| Formula | Space group | observed | Theory | E_form [eV/atom] |
|---|---|---|---|---|
| B2 PtSc | No. 221 | formation enthalpy -209.6 kJ/mol | revPBE | -1.20 |
| cubic Zn4SeS3 | No. 215 | - | DFT (PBE) | -0.79 |
| tetragonal TiWC | No. 119 | - | DFT (PBEsol) | -0.42 |
| MoWC2 | R-3m | - | r2SCAN meta-GGA | 0.18 |